First-principles data

formula	symmetry	system	theory	remark	result	experiment
Hf2N3Ti2	R3m	-	PET-OMat-S (machine-learned potential)	-	elastic constant C44 64.37 GPa; Poisson's ratio (Hill average) 0.301; longitudinal speed of sound in a polycrystal 5.782 km/s; transverse speed of sound in a polycrystal 3.083 km/s; elastic Debye temperature 447.0 K	-
TiO2	Fd-3m	-2.4% uniaxial strain along [001]	DFT-PBE	-	density 1.794 g/cm³; mean distance to the nearest neighbour 1.818 Å; shortest distance from O to its first shell of neighbours 1.818 Å; longest distance from O to its first shell of neighbours 1.818 Å; mean transverse strain 1.040 %	unstrained TiO2 (rutile, P42/mnm): density 4260 kg/m³ (298 K)
NbWO4	P21/c	-	DFT-PBE	-	shortest distance from Nb to its first shell of neighbours 2.069 Å; longest distance from Nb to its first shell of neighbours 2.118 Å	-
GaAl2N3	P3m1	-	DFT-PBEsol	-	volume 10.8 Å³ per atom	-
NiPtRu2Si4	Pm	-	PW91	doubtful: it includes the strain energy of another functional's geometry	formation energy -0.61 eV per atom	-
δ-Al3Pd2	P-3m1	-	DFT-PBEsol	-	density of states within about 0.2 eV of the Fermi level 0.239 states/eV per atom	-
TiVCo2Si2	P21/m	-	DFT (LDA)	-	lattice constant a 5.923 Å; lattice constant b 3.583 Å; lattice constant c 6.725 Å; density 6.351 g/cm³; mean distance to the nearest neighbour 2.322 Å; β of the conventional cell 90.76 °	-
NiPbTm	Pnma	-	DFT-PBE	-	formation energy -0.40 eV per atom	-
ordered Ga0.25Sc0.25In0.5N	Cm	-	DFT-PBEsol	-	mean electron effective mass 0.14 electron masses	-
TaN	P63/mmc	on the lattice of ZrN	DFT-r2SCAN	-	density of states within about 0.2 eV of the Fermi level 0.242 states/eV per atom	-
ordered Sn0.375Ge0.625	Pm	-	RPBE	-	volume 29.7 Å³ per atom	-
Mg2O3Zn	P-3m1	-	PBE0@PBE	-	calculated band gap 4.75 eV	-
ordered Sn0.25Si0.75O2	P3m1	-	DFT-PBEsol	-	density 2.344 g/cm³; mean distance to the nearest neighbour 1.634 Å; lattice constant a 5.440 Å; lattice constant c 9.150 Å; mean distance from the Sn site to its 4 nearest neighbours 1.881 Å	-
ordered Hg0.5Zn0.5S	Cm	+0.8% isotropic strain within the (001) plane	GLLB-SC	-	hole mass (harmonic mean over directions) 0.298 m_e	-
tungsten ditelluride	-	ultrathin sheet	DFT-r2SCAN	-	ionization potential 4.87 eV	-
Al2GaN4Y	Cm	-	DFT-PBEsol	-	mean electron effective mass 0.24 electron masses	-
MoSeTe	-	ultrathin sheet	DFT-HSE06	doubtful	ionization potential 5.91 eV	-
SeSnTe	P6_3mc	-	PBE+D3(BJ)	-	density of states within about 0.2 eV of the Fermi level 0.585 states/eV per atom	-
HfNbO8Zr2	P-4m2	-	DFT-PBEsol	doubtful	density of states within about 0.4 eV of the Fermi level 0.252 states/eV per atom	-
CsLi3S2	P-3m1	-2% biaxial strain in the (0001) plane	DFT-PBE	-	calculated band gap 2.74 eV	-
Cs2GeI6Pb	P4/mmm	at a pressure of 1.5 GPa	AM05	-	hole mass (harmonic mean over directions) 0.071 m_e	-
ordered GeS0.25Se0.5Te0.25	Pm	ε_biax = +2% in the (001) plane, all other strains zero	DFT-PBEsol	-	mean electron effective mass 0.22 electron masses	-
Ba2CoCuO6	P-3m1	-	DFT-PBEsol	doubtful	lattice constant a 5.621 Å; lattice constant c 4.822 Å; density 6.207 g/cm³; mean distance to the nearest neighbour 2.062 Å; shortest distance from Co to its first shell of neighbours 1.867 Å; longest distance from Co to its first shell of neighbours 1.867 Å	-
Ga3N8V3	P-6	-	DFT-PBE	doubtful: the gap is so narrow that the bands may be crossed or inverted	calculated band gap 0.10 eV	-
palladium selenite	-	ultrathin sheet, in-plane εxx = εyy = -1.5%	DFT-PBEsol	-	calculated band gap 1.08 eV	-
AlAsIn2P2	P3m1	-	DFT-PBEsol	-	elastic constant C13 38.38 GPa; elastic constant C33 130.3 GPa; elastic constant C44 28.56 GPa; Poisson's ratio (Hill average) 0.290; Vickers hardness (empirical estimate) 5.016 GPa; longitudinal speed of sound in a polycrystal 5.029 km/s	-
Ti5W3	Im-3m	-	PET-OMat-S (machine-learned potential)	-	shear modulus (Hill average) 28.25 GPa; Young's modulus (Hill average) 79.92 GPa; elastic constant C11 182.9 GPa; elastic constant C12 141.9 GPa; elastic constant C44 35.06 GPa	-
Eu2Ga8Ir3Tm	Immm	-	PBE+U	-	volume 19.1 Å³ per atom	-
TiSiO4	F-43m	-	DFT-PBE	without LO-TO splitting	highest zone-center phonon frequency 1050 cm⁻¹	-
antimony	Pm-3m	at a pressure of 0.5 GPa	AM05	-	volume 28.7 Å³ per atom	Sb (Pm-3m) at ambient pressure: volume 31.55 Å³/atom (diffraction)
ordered Si0.5Ge0.5SSe	-	ultrathin sheet	MS2	-	electron affinity 5.82 eV	-
HfWTi2O8	C222	+2% biaxial strain in the (001) plane	revPBE	-	density of states within about 0.4 eV of the Fermi level 0.449 states/eV per atom; spin polarisation near the Fermi level 69.90 %; largest spin moment on one atom 0.694 μB	-